r2SCAN meta-GGA gives a (10$\bar{1}$0)-oriented film of Y$_{3}$Sb$_{2}$Te (~11 Å slab cut parallel to {211} of the cubic parent structure, with Lu occupying the outermost Y sites) a work function of 4.19 eV. HSE03+SOC predicts that the (100) surface of Hf$_{2}$CN [P4/nmm, no. 129] (thickness t = 9.7 Å) has a calculated band gap of 0.00 eV. HSE06 hybrid DFT gives the (100) surface of SrFe$_{2}$NAs [Cmcm, no. 63] (thickness t = 7.7 Å) a density of states within about 0.2 eV of the Fermi level of 0.174 states/eV per atom, a spin polarisation near the Fermi level of 48.36 % and a largest spin moment on one atom of 2.796 μB. PET-OMAD-S (machine-learned potential) predicts that the (100) surface of BaMg5Au2 [Immm] (10.8 Å film) has a surface energy of 0.70 J/m2. SCAN gives a copper atom occupying a cobalt lattice site (CuCo) in CoWP$_{2}$ [P6$_{3}$/mmc, no. 194] (1 of 8 replaced) (remark: doubtful: it includes the strain energy of another functional's geometry) a substitution energy of 1.18 eV. r2SCAN meta-GGA predicts that the (110) surface of Hf5MnFe4 [P4/mmm] (8.8 Å film) has a magnetic moment of 0.57 μB/atom. r2SCAN meta-GGA gives an antimony atom occupying a sulfur lattice site (SbS) (site 3 of 4) in TiSn$_{3}$S$_{8}$ [P$\bar{3}$m1, no. 164] (1 of 24 replaced) (remark: doubtful: the moment doesn't fit the electron count, so bands are partly filled on this k-mesh) a net spin moment of the cell of 0.750 μB and a largest spin moment on one atom of 0.155 μB. GGA-PBEsol predicts that MgNi4P2 [P42/mnm] has a density of states within about 0.4 eV of the Fermi level of 0.521 states/eV per atom. r2SCAN meta-GGA gives a lithium atom occupying a palladium lattice site (LiPd) in delta-Pd$_{2}$Al$_{3}$ (1 of 18 replaced) a lattice constant a of 4.222 Å, a lattice constant c of 5.157 Å, a mean distance from the doped site to its 11 nearest neighbours of 2.687 Å and a change in volume per atom of 0.137 %. r2SCANh predicts that a lead atom occupying a zinc lattice site (PbZn) in Cu$_{2}$ZnSiS$_{4}$ [Pmn2$_{1}$, no. 31] (1 of 4 replaced) has a calculated widest gap near the Fermi level of 2.478 eV and a calculated gap between filled and empty levels of 2.478 eV. As measured, undoped Cu2ZnSiS4 (orthorhombic, wurtzite-derived, Pmn21) has a band gap of 3.04 eV. BEEF-vdW predicts that Rb$_{3}$AuBr$_{2}$ [Immm, no. 71] has a volume of 45.8 Å³/atom. r2SCAN meta-GGA gives a neutral Sr vacancy in SrMgCu2 [P63/mmc] (32-atom cell) a largest shift of a host atom of 0.130 Å. PET-OMat-S (machine-learned potential) gives Mn$_{3}$Al$_{2}$B$_{2}$ [Cmmm, no. 65] a lowest optical phonon at the zone centre (negative if imaginary) of 149.0 cm⁻¹. GGA-PBEsol predicts that the (110) surface of ScAu2Si [Cmcm] (11.1 Å film) has a work function of 4.84 eV. SOGGA predicts that a cadmium atom occupying a zinc lattice site (CdZn) (10-fold site) in ZrCu$_{2}$Zn$_{10}$ [P$\bar{1}$, no. 2] (1 of 20 replaced) has a density of states within about 0.4 eV of the Fermi level of 0.299 states/eV per atom. rVV10 gives HfPt2S2Se4 [C2/m] a volume of 22.7 Å³/atom. DD-RSH-CAM gives Zn substituting for Mo (site 2 of 2) in beta′-MoO3 [P21/c] (1 in 8) a calculated widest gap near the Fermi level of 2.993 eV, a calculated gap between filled and empty levels of 2.993 eV, a net spin moment of the cell of 4 μB and a largest spin moment on one atom of 1.765 μB. As measured, undoped MoO3 (orthorhombic alpha-MoO3, Pnma) has a band gap of 3.2 eV. r2SCAN meta-GGA gives Ta substituting for In in InTe [Fm-3m] (1 in 16) a substitution energy of 1.03 eV. PET-OMat-S (machine-learned potential) predicts that a neutral vacant sodium site (VNa) (site 1 of 2) in Na$_{2}$CdMnCl$_{6}$ [R3, no. 146] (30-atom supercell, referenced to the pure elements) has a formation energy of 3.46 eV. PET-OMat-S (machine-learned potential) gives Ga$_{5}$AlP$_{4}$As$_{2}$ [Cm, no. 8] a bulk modulus of 71 GPa. r2SCAN meta-GGA gives the neutral boron interstitial (B$_\text{i}$) in BaNi$_{4}$Au$_{8}$ [I4/mmm, no. 139] (26-atom supercell, referenced to the pure elements) a formation energy of 0.80 eV. HSEsol gives the (11$\bar{2}$0) surface of CoCu$_{2}$ [P$\bar{6}$m2, no. 187] (thickness t = 6.2 Å) a calculated band gap of 0.00 eV. MACE-MPA-0+D3(BJ) (machine-learned potential) predicts that the (11$\bar{2}$0) surface of ScCuOS [R$\bar{3}$m, no. 166] (thickness t = 5.4 Å) has a surface energy of 1.25 J/m2. HSEsol predicts that P substituting for Al in MgAl2O4 [I41/amd] (1 in 8) has a calculated widest gap near the Fermi level of 3.612 eV and a calculated gap between filled and empty levels of 3.612 eV. r2SCAN meta-GGA gives Sc$_{4}$BiS$_{3}$ [Pmmm, no. 47] a volume of 20.2 Å³/atom. MACE-MPA-0+D3(BJ) (machine-learned potential) gives ordered Y$_{3}$Ta$_{0.5}$Nb$_{0.5}$O$_{7}$ [C2, no. 5] a formation energy of -3.58 eV/atom. r2SCAN meta-GGA gives a vanadium atom occupying a silicon lattice site in orthorhombic SiS$_{2}$ [Ibam, no. 72] (1 of 12 replaced) a net spin moment of the cell of 1 μB and a largest spin moment on one atom of 0.983 μB. AM05 predicts that a magnesium atom occupying a manganese lattice site (MgMn) in L12 MnNi$_{3}$ [Pm$\bar{3}$m, no. 221] (25% Mg-doped) has a density of states within about 0.4 eV of the Fermi level of 1.306 states/eV per atom, a spin polarisation near the Fermi level of 18.78 %, a net spin moment of the cell of 12.61 μB and a largest spin moment on one atom of 2.863 μB. r2SCAN+rVV10 predicts that SrRhO6I [P312] has a volume of 13.9 Å³/atom. HSE06 hybrid DFT predicts that the (100) surface of RuRhCo [I4mm, no. 107] (thickness t = 9.2 Å) has a calculated band gap of 0.00 eV. SG4 gives ordered Cs$_{0.25}$Rb$_{0.75}$ScS$_{2}$ [R3m, no. 160] an electron effective mass of 0.74 m_e. TM predicts that HfTiMoC$_{2}$N [Imm2, no. 44] has a volume of 10.7 Å³/atom.